DFT results

Task: estimate the r2SCAN+rVV10 result for Na4P2Se6 in C2/m.
Answer: density 3.44 g/cm³, energy above competing phases 7 meV/atom and cohesive energy 3.16 eV/atom

Q: What does r²SCAN give for Zr6Pd2Zn in I4/mmm, #139?
A: The formation energy is -0.40 eV per atom.

Q: What does PBEsol give for the (131) Pd5Au4Al surface in Cmmm, #65?
A: The surface energy is 1.49 J/m².

Task: estimate the r²SCAN result for the (20-21) surface of NbP in P-6m2.
Answer: surface energy 2.30 J/m²

Task: estimate the HSE06 result for fergusonite YNbO4 in C2/c.
Answer: computed least direct gap 5.45 eV, computed band gap with spin-orbit coupling 5.28 eV, density 5.56 g/cm³ and energy above competing phases -99 meV/atom
In the lab, it shows a band gap of 4.55 eV (monoclinic fergusonite, powder, UV-vis diffuse reflectance) and a density of 5.52 g/cm³.

Task: estimate the the study of adsorption in HSE06 (starting from r2SCAN's structures) result for the (01-12) surface of Zr6CN3 in R3 (remark: on one of two sides that nearly tie).
Answer: adsorption energy of H by HSE06 -1.31 eV, adsorption energy of N by HSE06 -2.32 eV and adsorption energy of H less that of N by HSE06 1.01 eV

Task: estimate the r²SCAN result for Ag4Mg8Al3CrTe16 in P-4m2, #115.
Answer: density 4.50 g/cm³, energy above competing phases 44 meV/atom, cohesive energy 3.06 eV/atom and states at Fermi level 0.08 per eV per atom

Q: What does r²SCAN give for MnCr3O6 in P2_1, #4?
A: The density is 5.24 g/cm³, the energy above competing phases is 31 meV/atom and the cohesive energy is 5.39 eV/atom.